Calculated properties

crystal, symmetry, system, functional, remark, result, measured
HfNbO4, "Pmmn, orthorhombic", -, PW91, doubtful, DOS within ~0.4 eV of EF 0.525 states/eV per atom, -
Ti4GaAl3, "Cmmm, orthorhombic", -, DFT (r2SCAN), -, atomic volume 15.9 Å^3/atom, -
Mg3ZnO4, "P4/mmm, tetragonal", -, HSE06@PBE, -, calculated Eg (direct) 4.950 eV, -
CaRu2ZrO6, "R32, rhombohedral", 5 GPa, DFT (PBEsol), -, DOS within ~0.2 eV of EF 0.560 states/eV per atom; degree of spin polarisation around EF -37.21 %; maximum spin magnetic moment on a single atom 0.507 μ_B, -
CuInSTe, "I212121, orthorhombic", -, DFT (PBEsol), -, atomic volume 25.0 Å^3/atom, -
orthorhombic magnesium germanium nitride, -, "(001) in-plane biaxial strain of +1.5%, no out-of-plane cell relaxation", DFT (PBEsol), -, mean in-plane stress (negative in compression) 5.471 GPa, -
GeSiO4, "Cmmm, orthorhombic", constrained to the HfSiO4 lattice, LDA (VWN), -, calculated Eg (direct) 0.684 eV, -
Ti2Nb3N5, "R-3m, rhombohedral", -, PET-OMAD-S (machine-learned potential), -, atomic volume 10.0 Å^3/atom, -
CuTaO3, "R-3c, rhombohedral", -, MACE-MPA-0 (machine-learned potential), -, C44 81.03 GPa; largest normal-mode wavenumber at the simulation cell's Brillouin-zone center 809.2 cm⁻¹; Voigt-Reuss-Hill Poisson ratio ν_VRH 0.343; polycrystalline P-wave velocity 5.942 km/s; transverse acoustic velocity vT in polycrystalline form 2.902 km/s; θD from elastic constants 431.5 K, -
AgCuO4, "Imma, orthorhombic", +2% axial strain in the [010] direction, DFT (PBE), -, magnetic moment per atom 0.05 μ_B/atom, -
Si2GeSn, Pmm2, +3% biaxial strain in the (001) plane, DFT (LDA), -, unit-cell parameter a 4.144 Å; b lattice parameter 4.170 Å; lattice parameter c 5.583 Å; D_calc 4.260 g/cc; average nearest-neighbor distance 2.461 Å; d_min(Si–first shell) 2.414 Å, -
EuSrSeTe, "R3m, rhombohedral", "under uniaxial strain of -4.5% in the [0001] direction, other dimensions fixed", DFT (PBE), -, magnetic moment per atom 1.75 μ_B/atom, -
TiTaNbC3, "P3m1, trigonal", constrained to the VTaNbC3 lattice, DFT (PBEsol), -, DOS within ~0.2 eV of EF 0.311 states/eV per atom, -
RuCo2Ni2Si10, "R3m, rhombohedral", 4.5 GPa, SCAN, -, atomic volume 12.7 Å^3/atom, -
Lu2Sn2O7 (lutetium stannate), "C2/m, monoclinic", -, SevenNet-l3i5 (machine-learned potential), -, atomic volume 15.8 Å^3/atom, -
HgZnS2, P3m1, -0.8% biaxial strain in the (0001) plane, PET-OMAD-S+D3(BJ) (machine-learned potential), -, elastic strain energy 0.909 meV atom⁻¹; mean in-plane stress (negative in compression) -0.853 GPa, -
Pb2ZrTiO6 (PZT 50/50), "I4/m, tetragonal", -, DFT (PBEsol), without LO-TO splitting, highest optical phonon frequency at Γ 787 cm⁻¹, -
Al4SbP3, "P-43m, cubic", +1% axial strain in the [001] direction, DFT (PBEsol), -, atomic volume 22.5 Å^3/atom, -
Cd2HfZrO6, Fm-3m, -, DFT (PBEsol), -, atomic volume 13.5 Å^3/atom, -
WMo3S4Te4, "Pm, monoclinic", biaxially strained by +1% in the (001) plane, PBE+D3(BJ), -, DOS within ~0.4 eV of EF 0.357 states/eV per atom; elastic strain energy 2.415 meV atom⁻¹; mean in-plane stress (negative in compression) 1.889 GPa, -
YAlSe3, "R-3c, rhombohedral", -, DFT (PBEsol), -, E_form -1.19 eV per atom, -
LaFeO2S, "P4/mmm, tetragonal", -, PW91, -, DOS within ~0.2 eV of EF 0.628 states/eV per atom; degree of spin polarisation around EF -62.13 %, -
CuInAsCl, "R3m, rhombohedral", -, PBE+D3(BJ), -, DOS within ~0.2 eV of EF 0.381 states/eV per atom, -
ZrNbSi2, "Pmmm, orthorhombic", -, DFT (PBEsol), -, atomic volume 16.4 Å^3/atom, -
h-boron nitride, -, +1.6% axial strain in the [1-100] direction, rev-vdW-DF2, -, atomic volume 9.1 Å^3/atom, unstrained BN (P63/mmc): volume 9.04 Å³/atom (diffraction)
AlSc6InN8, "C2/m, monoclinic", -, DFT (LDA), -, atomic volume 10.8 Å^3/atom, -
CdBeSSe, "P3m1, trigonal", -, r2SCAN+rVV10, -, conduction-band effective mass 0.19 m_0, -
HAlO2, Pa-3, +1.6% uniaxial strain along [001], DFT (r2SCAN), -, conduction-band effective mass 0.38 m_0, -
SnSi2, "C2/m, monoclinic", -, DFT (PBE), -, calculated Eg (direct) 0.566 eV, -
Ir2NiRhAl8, "C222, orthorhombic", -, DFT (PBEsol), -, D_calc 6.825 g/cc; average nearest-neighbor distance 2.526 Å; unit-cell parameter a 5.356 Å; b lattice parameter 8.334 Å; lattice parameter c 8.305 Å; mean distance between the rhodium site and the 10 closest atoms 2.577 Å, -
AuAg2In, "Fm-3m, cubic", 6 GPa, SCAN, -, DOS within ~0.2 eV of EF 0.253 states/eV per atom; mean Fermi speed 13.98 10⁵ m/s, -
MnPO4 (manganese(III) phosphate), "Cmcm, orthorhombic", biaxially strained by -1% in the (001) plane, SevenNet-0 (machine-learned potential), -, atomic volume 11.2 Å^3/atom, -